{"formula": "Bi2RuFeO6", "sg": "R3", "case": "[0001] axis strained uniaxially by -1.6%", "xc": "MACE-MPA-0 (machine-learned potential)", "volume per atom [Å^3/atom]": 13}
{"formula": "MgCdSSe", "sg": "Pmm2", "xc": "PET-OMat-S (machine-learned potential)", "volume per atom [Å^3/atom]": 26}
{"formula": "TiMoNb3Ru5", "sg": "Pm", "case": "[100] axis strained uniaxially by +3%", "xc": "MACE-MPA-0 (machine-learned potential)", "volume per atom [Å^3/atom]": 16}
{"formula": "ScAlN2", "sg": "R3m", "xc": "PET-MAD-S 1.6 (machine-learned potential)", "volume per atom [Å^3/atom]": 12}
{"formula": "AlGe2TaO6", "sg": "Fm-3m", "xc": "PET-MAD-S 1.6 (machine-learned potential)", "volume per atom [Å^3/atom]": 11}
{"formula": "Ga5AlP6", "sg": "P3m1", "xc": "GFN1-xTB (tight binding)", "volume per atom [Å^3/atom]": 22}
{"formula": "In2Ga3Al3N8", "sg": "Pm", "xc": "DFT-PBEsol", "volume per atom [Å^3/atom]": 12}
{"formula": "wurtzite gallium(III) arsenide", "case": "+1.5% equibiaxial strain in (0001)", "xc": "Tersoff (force field)", "volume per atom [Å^3/atom]": 23, "experiment": "unstrained GaAs (F-43m): volume = 22.59 Å³/atom (diffraction)"}
{"formula": "Co2CuSn", "sg": "F-43m", "case": "at 1.5 GPa", "xc": "optB86b-vdW", "volume per atom [Å^3/atom]": 13}
{"formula": "Sr2Pb2As3Cl3", "sg": "Cm", "xc": "MACE-MPA-0 (machine-learned potential)", "volume per atom [Å^3/atom]": 30}
{"formula": "MnP-type palladium monosilicide", "xc": "PET-OMat-S (machine-learned potential)", "volume per atom [Å^3/atom]": 15, "experiment": "volume = 14.51 Å³/atom (diffraction)"}
{"formula": "HgNiO2", "sg": "R-3m", "xc": "DFT-PBEsol", "volume per atom [Å^3/atom]": 12}
{"formula": "GaAl2Sb3", "sg": "Imm2", "xc": "DFT-PBEsol", "volume per atom [Å^3/atom]": 29}
{"formula": "GeBiSbS4", "sg": "R3m", "case": "+1% equibiaxial strain in (0001)", "xc": "DFT (LDA)", "volume per atom [Å^3/atom]": 22}
{"formula": "LuGaO3", "sg": "P63/mmc", "xc": "SevenNet-l3i5 (machine-learned potential)", "volume per atom [Å^3/atom]": 12}
{"formula": "TiTaGe2", "sg": "Pmm2", "xc": "DFT-PBEsol", "volume per atom [Å^3/atom]": 16}
{"formula": "L12-ordered AuNi3", "xc": "MACE-MPA-0 (machine-learned potential)", "volume per atom [Å^3/atom]": 13}
{"formula": "MgCdS2", "sg": "R3m", "xc": "vdW-DF-C09", "volume per atom [Å^3/atom]": 24}
{"formula": "Sn4P3", "sg": "R-3m", "xc": "DFT-PBE", "volume per atom [Å^3/atom]": 24}
{"formula": "Ti2PdSi3", "sg": "C222", "xc": "PET-OMat-S (machine-learned potential)", "volume per atom [Å^3/atom]": 15}
{"formula": "Co3NiCu", "sg": "R3m", "case": "[0001] axis strained uniaxially by -1.6%", "xc": "EAM (force field)", "volume per atom [Å^3/atom]": 11}
{"formula": "TiTaSi2", "sg": "Immm", "case": "+2% equibiaxial strain in (010)", "xc": "DFT-PBE", "volume per atom [Å^3/atom]": 16}
{"formula": "EuIr2Ge2", "sg": "I4/mmm", "xc": "SevenNet-0 (machine-learned potential)", "volume per atom [Å^3/atom]": 19}
{"formula": "hafnium germanate", "sg": "P-4m2", "case": "at 3 gigapascals", "xc": "CHGNet 0.3.0 (machine-learned potential)", "volume per atom [Å^3/atom]": 11, "experiment": "HfGeO4 (I41/a) at ambient pressure: volume = 10.34 Å³/atom (diffraction)"}
{"formula": "GaBAs2", "sg": "P-4m2", "xc": "DFT-PBE", "volume per atom [Å^3/atom]": 18}
{"formula": "lead disulfide", "sg": "I4/mcm", "case": "+0.5% equibiaxial strain in (100)", "xc": "DFT-r2SCAN", "volume per atom [Å^3/atom]": 24}
{"formula": "magnesium metagermanate", "sg": "Cm", "xc": "LAK", "volume per atom [Å^3/atom]": 11, "experiment": "MgGeO3 (C2/c): volume = 10.88 Å³/atom (293 K, diffraction)"}
{"formula": "HgZnTe2", "sg": "P3m1", "xc": "PBE+U", "volume per atom [Å^3/atom]": 33}
{"formula": "MgMnGe2O6", "sg": "C2/c", "xc": "PBE+U", "volume per atom [Å^3/atom]": 12}
{"formula": "W3MoSe8", "sg": "Pmm2", "xc": "CHGNet 0.3.0+D3(BJ) (machine-learned potential)", "volume per atom [Å^3/atom]": 20}
{"formula": "YNi4B", "sg": "P6/mmm", "case": "+1.2% biaxial strain in the (10-10) plane", "xc": "DFT-PBEsol", "volume per atom [Å^3/atom]": 12}
{"formula": "face-centered cubic gold", "xc": "DFT-PBE", "volume per atom [Å^3/atom]": 18, "experiment": "volume = 16.96 Å³/atom (diffraction)"}